Simulation summary

| Crystal | Space group | Case | Functional | Remark | Result | observed |
|---|---|---|---|---|---|---|
| AlAu4Ba2Ge3 | P-4m2, No. 115 | - | DFT-r2SCAN | - | density of states within about 0.4 eV of the Fermi level 0.418 states/eV per atom | - |
| Mg2BaGe2 | - | film, in (100) orientation,, about 9 Å thick, with Al for the outermost Mg | HSE12 | - | calculated band gap 0.00 eV | - |
| γ-Li3PS4 | - | S-site N (site 2 of 3), 1 in 16 | DFT-r2SCAN | - | net spin moment of the cell 1 μB; largest spin moment on one atom 0.459 μB | - |
| C15 TiCo2 | Fd-3m | La substituting for Ti, 1 in 8 | SOGGA | - | density of states within about 0.4 eV of the Fermi level 1.345 states/eV per atom | - |
| Au3Mn | P63/mmc, No. 194 | (0001) face, 4.7 Å film | DFT-r2SCAN | not the ground state | density of states within about 0.2 eV of the Fermi level 0.384 states/eV per atom; largest spin moment on one atom 4.492 μB | - |
| β-GaS | P63/mmc, No. 194 | - | rev-vdW-DF2 | - | volume 21.7 Å³ per atom | volume = 21.57 Å³/atom (diffraction) |
| HgMgI2 | P63/mmc, No. 194 | I-site Cl, 25% Cl | DFT-HSE06 | - | lattice constant a 4.050 Å; lattice constant c 24.14 Å; mean distance from the doped site to its 3 nearest neighbours 2.634 Å; change in volume per atom -7.477 % | - |
| MoWSSe3 | Pmc21, No. 26 | - | MACE-MPA-0+D3(BJ) (machine-learned potential) | - | bulk modulus 55 GPa | - |
| Sn2Cu3Pd4 | C2/m, No. 12 | (100) face, 8.0 Å film | r2SCAN+SOC | doubtful | density of states within about 0.2 eV of the Fermi level 0.360 states/eV per atom | - |
| In4AgCuSb2Se4 | C222, No. 21 | - | DFT-PBEsol | - | energy of mixing from CuIn2SbSe2 and AgIn2SbSe2 in the I-4m2 structure -3.476 meV/atom | - |
| AgPdV2S4 | P-3m1, No. 164 | - | r2SCAN+rVV10 | - | density of states within about 0.2 eV of the Fermi level 0.399 states/eV per atom | - |
| brownmillerite Al2Ca2O5 | - | Al-site Mo (6-fold site), 1 in 8 | DFT-HSE06 | - | calculated widest gap near the Fermi level 2.889 eV; calculated gap between filled and empty levels 2.889 eV; net spin moment of the cell 3 μB | - |
| Al3Cu2 | P-3m1, No. 164 | Cu-site Ga, 1 in 12 | DFT-HSE06 | - | density of states within about 0.4 eV of the Fermi level 0.239 states/eV per atom | - |
| PdPt4Fe5 | P2/m, No. 10 | (110) face, 6.9 Å film | HSE12s | - | work function 4.50 eV | - |
| Mg8La | - | (110) film, about 14 Å thick ({100} on the underlying cubic axes) | HSE03+SOC | - | work function 3.39 eV | - |
| SnPb2S2Se | Pm, No. 6 | S-site Br (site 4 of 4), 1 in 8 | r2SCAN+SOC | - | calculated gap between filled and empty levels 0.000 eV | - |